{"compound": "Co4H", "space_group": "P-3m1", "method": "r2SCAN", "maximum local moment m_max [μB]": 1.95, "μ_0M_s [T]": 1.79, "spin polarization ratio at the Fermi energy (absolute value) [%]": 65, "energy of the lowest non-ferromagnetic order relative to the ferromagnetic state [meV per magnetic atom]": 115}
{"compound": "Tm5Cd3", "space_group": "P4/mmm", "method": "r2SCAN", "remark": "4f moments left out; the magnetic order is undecided", "maximum local moment m_max [μB]": 0.28, "μ_0M_s [T]": 0.00, "spin polarization ratio at the Fermi energy (absolute value) [%]": 0.00, "energy of the lowest non-ferromagnetic order relative to the ferromagnetic state [meV per magnetic atom]": -1}
{"compound": "PuNi4", "space_group": "C2/m", "method": "r2SCAN", "maximum local moment m_max [μB]": 4.55, "μ_0M_s [T]": 0.63, "spin polarization ratio at the Fermi energy (absolute value) [%]": 67}
{"compound": "FeCo6Ga5", "space_group": "Cmmm", "method": "r2SCAN", "maximum local moment m_max [μB]": 3.06, "μ_0M_s [T]": 0.00, "spin polarization ratio at the Fermi energy (absolute value) [%]": 0.00, "energy of the lowest non-ferromagnetic order relative to the ferromagnetic state [meV per magnetic atom]": -15}
{"compound": "Zr4Co2N", "space_group": "Fd-3m", "method": "r2SCAN", "maximum local moment m_max [μB]": 1.32, "μ_0M_s [T]": 0.00, "spin polarization ratio at the Fermi energy (absolute value) [%]": 0.00, "energy of the lowest non-ferromagnetic order relative to the ferromagnetic state [meV per magnetic atom]": -48}
{"compound": "CoCr2Se4", "space_group": "C2/m", "method": "r2SCAN", "maximum local moment m_max [μB]": 2.81, "μ_0M_s [T]": 0.00, "energy of the lowest non-ferromagnetic order relative to the ferromagnetic state [meV per magnetic atom]": -44}
{"compound": "Ho3OsO7", "space_group": "C2221", "method": "r2SCAN", "remark": "4f moments left out", "maximum local moment m_max [μB]": 1.34, "μ_0M_s [T]": 0.00, "energy of the lowest non-ferromagnetic order relative to the ferromagnetic state [meV per magnetic atom]": -41}
{"compound": "Fe5IrSi2", "space_group": "P-4m2", "method": "r2SCAN", "maximum local moment m_max [μB]": 2.82, "μ_0M_s [T]": 1.46, "spin polarization ratio at the Fermi energy (absolute value) [%]": 26, "energy of the lowest non-ferromagnetic order relative to the ferromagnetic state [meV per magnetic atom]": 53}
{"compound": "GdYCo4B4", "space_group": "P4/mmm", "method": "r2SCAN", "remark": "the magnetic order is undecided", "maximum local moment m_max [μB]": 7.05, "μ_0M_s [T]": 0.00, "spin polarization ratio at the Fermi energy (absolute value) [%]": 0.00, "energy of the lowest non-ferromagnetic order relative to the ferromagnetic state [meV per magnetic atom]": -2}
{"compound": "TaMn2B4", "space_group": "Immm", "method": "r2SCAN", "maximum local moment m_max [μB]": 2.35, "μ_0M_s [T]": 0.88, "spin polarization ratio at the Fermi energy (absolute value) [%]": 20, "energy of the lowest non-ferromagnetic order relative to the ferromagnetic state [meV per magnetic atom]": 61}
{"compound": "NaCr3O8", "space_group": "C2/m", "method": "r2SCAN+U", "maximum local moment m_max [μB]": 2.32, "μ_0M_s [T]": 0.00, "energy of the lowest non-ferromagnetic order relative to the ferromagnetic state [meV per magnetic atom]": -5}
{"compound": "ZnMnSnO4", "space_group": "P4122", "method": "r2SCAN", "maximum local moment m_max [μB]": 4.11, "μ_0M_s [T]": 0.00, "energy of the lowest non-ferromagnetic order relative to the ferromagnetic state [meV per magnetic atom]": -52}
{"compound": "MnCoB2", "space_group": "Pmc21", "experiment": "Co0.5Mn0.5B (alloy, Pnma): saturation moment per atom = 0.4245 μB (VSM)", "method": "r2SCAN", "maximum local moment m_max [μB]": 2.19, "μ_0M_s [T]": 0.84, "spin polarization ratio at the Fermi energy (absolute value) [%]": 49, "energy of the lowest non-ferromagnetic order relative to the ferromagnetic state [meV per magnetic atom]": 48}
{"compound": "G-phase Ta6Fe16Si7", "space_group": "Fm-3m", "method": "r2SCAN", "remark": "the magnetic order is undecided", "maximum local moment m_max [μB]": 2.21, "μ_0M_s [T]": 0.89, "spin polarization ratio at the Fermi energy (absolute value) [%]": 37}
{"compound": "Zr2Fe3Ge", "space_group": "P63/mmc", "method": "r2SCAN", "maximum local moment m_max [μB]": 2.34, "μ_0M_s [T]": 0.59, "spin polarization ratio at the Fermi energy (absolute value) [%]": 29, "energy of the lowest non-ferromagnetic order relative to the ferromagnetic state [meV per magnetic atom]": 9}
{"compound": "Ti3Al2", "space_group": "R-3m", "method": "r2SCAN", "maximum local moment m_max [μB]": 0.76, "μ_0M_s [T]": 0.21, "spin polarization ratio at the Fermi energy (absolute value) [%]": 34, "energy of the lowest non-ferromagnetic order relative to the ferromagnetic state [meV per magnetic atom]": 11}
{"compound": "MnFeCoAl", "space_group": "F-43m", "experiment": "saturation moment per atom = 0.775 μB (5 K, SQUID magnetometry)", "method": "r2SCAN", "maximum local moment m_max [μB]": 3.19, "μ_0M_s [T]": 0.73, "spin polarization ratio at the Fermi energy (absolute value) [%]": 90, "energy of the lowest non-ferromagnetic order relative to the ferromagnetic state [meV per magnetic atom]": -63}
{"compound": "RbV4O10", "space_group": "C2/m", "method": "r2SCAN", "remark": "the magnetic order is undecided", "maximum local moment m_max [μB]": 0.24, "μ_0M_s [T]": 0.00, "spin polarization ratio at the Fermi energy (absolute value) [%]": 0.00, "energy of the lowest non-ferromagnetic order relative to the ferromagnetic state [meV per magnetic atom]": -1}
{"compound": "CrVO5", "space_group": "P4/n", "method": "r2SCAN+U+rVV10", "maximum local moment m_max [μB]": 0.56, "μ_0M_s [T]": 0.00, "energy of the lowest non-ferromagnetic order relative to the ferromagnetic state [meV per magnetic atom]": -22}
{"compound": "Bi2FeO6", "space_group": "P312", "method": "r2SCAN+U", "maximum local moment m_max [μB]": 3.90, "μ_0M_s [T]": 0.42, "spin polarization ratio at the Fermi energy (absolute value) [%]": 41, "energy of the lowest non-ferromagnetic order relative to the ferromagnetic state [meV per magnetic atom]": 10}
{"compound": "Ti3Ge2", "space_group": "P4/mbm", "method": "r2SCAN", "remark": "the magnetic order is undecided", "maximum local moment m_max [μB]": 0.37, "μ_0M_s [T]": 0.00, "spin polarization ratio at the Fermi energy (absolute value) [%]": 0.00, "energy of the lowest non-ferromagnetic order relative to the ferromagnetic state [meV per magnetic atom]": -3}
{"compound": "MnVS3", "space_group": "P21/m", "method": "r2SCAN", "maximum local moment m_max [μB]": 3.67, "μ_0M_s [T]": 0.00, "spin polarization ratio at the Fermi energy (absolute value) [%]": 0.00}
{"compound": "ErMnSi", "space_group": "Pnma", "method": "r2SCAN", "remark": "4f moments left out", "maximum local moment m_max [μB]": 3.56, "μ_0M_s [T]": 0.00, "spin polarization ratio at the Fermi energy (absolute value) [%]": 0.00, "energy of the lowest non-ferromagnetic order relative to the ferromagnetic state [meV per magnetic atom]": -129}
{"compound": "Co2P3O10", "space_group": "P-1", "method": "r2SCAN+U", "maximum local moment m_max [μB]": 2.92, "μ_0M_s [T]": 0.00, "energy of the lowest non-ferromagnetic order relative to the ferromagnetic state [meV per magnetic atom]": -13}
{"compound": "KMnTe2", "space_group": "I-4m2", "method": "r2SCAN", "maximum local moment m_max [μB]": 4.15, "μ_0M_s [T]": 0.35, "spin polarization ratio at the Fermi energy (absolute value) [%]": 100, "energy of the lowest non-ferromagnetic order relative to the ferromagnetic state [meV per magnetic atom]": 33}
{"compound": "Co2Al3", "space_group": "P-3m1", "method": "r2SCAN", "remark": "the magnetic order is undecided", "maximum local moment m_max [μB]": 0.54, "μ_0M_s [T]": 0.18, "spin polarization ratio at the Fermi energy (absolute value) [%]": 35, "energy of the lowest non-ferromagnetic order relative to the ferromagnetic state [meV per magnetic atom]": 3}
{"compound": "Fe5Al6", "space_group": "Immm", "method": "r2SCAN", "maximum local moment m_max [μB]": 2.47, "μ_0M_s [T]": 0.00, "spin polarization ratio at the Fermi energy (absolute value) [%]": 0.00, "energy of the lowest non-ferromagnetic order relative to the ferromagnetic state [meV per magnetic atom]": -17}
{"compound": "Co5Ir", "space_group": "C2/m", "method": "r2SCAN", "maximum local moment m_max [μB]": 2.05, "μ_0M_s [T]": 1.75, "spin polarization ratio at the Fermi energy (absolute value) [%]": 62, "energy of the lowest non-ferromagnetic order relative to the ferromagnetic state [meV per magnetic atom]": 199}
{"compound": "Mo5Mn", "space_group": "P4/mmm", "method": "r2SCAN", "maximum local moment m_max [μB]": 3.12, "μ_0M_s [T]": 0.25, "spin polarization ratio at the Fermi energy (absolute value) [%]": 18, "energy of the lowest non-ferromagnetic order relative to the ferromagnetic state [meV per magnetic atom]": 54}
{"compound": "Ba4FeIrO8", "space_group": "Cmmm", "method": "r2SCAN", "maximum local moment m_max [μB]": 3.79, "μ_0M_s [T]": 0.00, "energy of the lowest non-ferromagnetic order relative to the ferromagnetic state [meV per magnetic atom]": -4}
{"compound": "Pu2Ir3Ge", "space_group": "R-3m", "method": "r2SCAN", "remark": "the magnetic order is undecided", "maximum local moment m_max [μB]": 4.74, "μ_0M_s [T]": 1.07, "spin polarization ratio at the Fermi energy (absolute value) [%]": 59}
{"compound": "SrCu2(SeO3)2Cl2", "space_group": "P21", "method": "r2SCAN+U", "maximum local moment m_max [μB]": 0.70, "μ_0M_s [T]": 0.00, "energy of the lowest non-ferromagnetic order relative to the ferromagnetic state [meV per magnetic atom]": -7}